## cubic perovskite strontium cobaltite
DFT (r2SCAN) results
average volume per atom: 11.0 Å³ per atom
experiment: volume 11.23 Å³/atom (diffraction)

## monoclinic AlNO₄ (Cm, #8)
r²SCAN+rVV10 results
average volume per atom: 11.4 Å³ per atom

## tetragonal HfNi₆Si (P4/mmm, #123)
DFT (r2SCAN) results
average volume per atom: 11.5 Å³ per atom

## trigonal Ge₃WN₆ (P3m1, #156)
DFT (r2SCAN) results
average volume per atom: 10.8 Å³ per atom

## tetragonal PtSi₂O₆ (P4₂/mnm, #136)
DFT (r2SCAN) results
average volume per atom: 8.8 Å³ per atom

## GaAl3O6 (I41/amd)
r²SCAN+rVV10 results
average volume per atom: 9.2 Å³ per atom

## BaZr(BO3)2 (P21/m)
DFT (r2SCAN) results
average volume per atom: 12.2 Å³ per atom
experiment: BaZr(BO3)2 (R3c): volume 13.07 Å³/atom (diffraction)

## trigonal FeSc₂TaS₆ (P3̄1m, #162)
HSE06+D3 results
average volume per atom: 19.1 Å³ per atom

## Mn5Fe2S8 (Aea2)
DFT (r2SCAN) results
average volume per atom: 21.3 Å³ per atom

## triclinic Y₃NiO₆ (P1̄, #2)
r²SCAN+U results
average volume per atom: 13.3 Å³ per atom

## hexagonal gallium telluride (P6₃/mmc, #194), without spin polarization
r²SCAN+rVV10 results
average volume per atom: 30.4 Å³ per atom
experiment: GaTe (C2/m): volume 29.94 Å³/atom (diffraction)

## trigonal CaFe₂S₄ (P3̄m1, #164)
r²SCAN+rVV10 results
average volume per atom: 21.8 Å³ per atom